First-principles data

At the PBEsol level, BaRuZnGe2 (I-4m2) shows an atomic volume of 20.9 Å^3/atom.
At the PET-MAD-S 1.6 (machine-learned potential) level, Pd8Al (I4/mmm) shows an atomic volume of 14.7 Å^3/atom.
At the PBEsol level, AgAl2Te3I (Cm) shows an atomic volume of 32.4 Å^3/atom.
According to r²SCAN-L, Fr3CsPt2H4 (Amm2) (+1.5% biaxial strain in the (100) plane) has an atomic volume of 28.1 Å^3/atom.
At the r²SCAN+SOC level, orthorhombic copper germanide (+0.75% (001) biaxial strain) shows an atomic volume of 12.5 Å^3/atom.
At the r2SCAN level, TiTaPd2Si2 (Amm2) shows an atomic volume of 15.2 Å^3/atom.
At the rMS-RPBEl level, Ta4TiVN6 (P-6) shows an atomic volume of 10.9 Å^3/atom.
According to PBEsol, CaMgSi3 (Pmn2_1) has an atomic volume of 22.2 Å^3/atom.
At the r²SCAN+SOC level, MgZnGe2P4 (I-4) shows an atomic volume of 21.0 Å^3/atom.
At the r²SCAN+D3(BJ) level, silver tetrachloroaurate (C2/c) shows an atomic volume of 24.3 Å^3/atom. As measured, it has a volume of 24.88 Å³/atom (diffraction).
According to r²SCAN+SOC, Al4InNPAs3 (Cm) has an atomic volume of 20.5 Å^3/atom.
According to HSE06, Heusler Co2MnGa (Fm-3m) (-2% biaxial strain in the (111) plane) (remark: doubtful) has an atomic volume of 13.1 Å^3/atom.
According to PET-OMAD-S (machine-learned potential), RuGa2 (Fddd) has an atomic volume of 13.8 Å^3/atom.
At the HSE06 level, L12 Pt3Ga (Pm-3m) shows an atomic volume of 14.8 Å^3/atom. Experimentally, Pt3Ga (P4/mbm) has a volume of 14.76 Å³/atom (diffraction).
At the HISS level, NaLi3B2F10 (C2/m) (+0.5% (001) biaxial strain) shows an atomic volume of 11.0 Å^3/atom.
At the optPBE-vdW level, tetragonal barium tungstate (under 3 GPa) shows an atomic volume of 16.5 Å^3/atom.
According to PET-OMat-S (machine-learned potential), Sn2GeSi (P3m1) has an atomic volume of 29.0 Å^3/atom.
According to HSE06, NbNi5 (Cmmm) has an atomic volume of 11.5 Å^3/atom.
According to PET-OMat-S (machine-learned potential), Cd6ZnS7 (R3m) has an atomic volume of 25.3 Å^3/atom.
At the LDA level, ScAl3AsS3 (Immm) shows an atomic volume of 17.2 Å^3/atom.
At the PET-MAD-S 1.6 (machine-learned potential) level, Sr4Sc4InGa3 (I4mm) shows an atomic volume of 29.3 Å^3/atom.
According to optB88-vdW, YPt2NiB (P4/mmm) has an atomic volume of 15.3 Å^3/atom.
At the SevenNet-l3i5 (machine-learned potential) level, Sr2CrTaO6 (I4/m) (remark: not the ground state) shows an atomic volume of 12.7 Å^3/atom.
According to MACE-MPA-0+D3(BJ) (machine-learned potential), Zn5SSe4 (R3m) (+2.4% (11-20) biaxial strain) has an atomic volume of 22.8 Å^3/atom.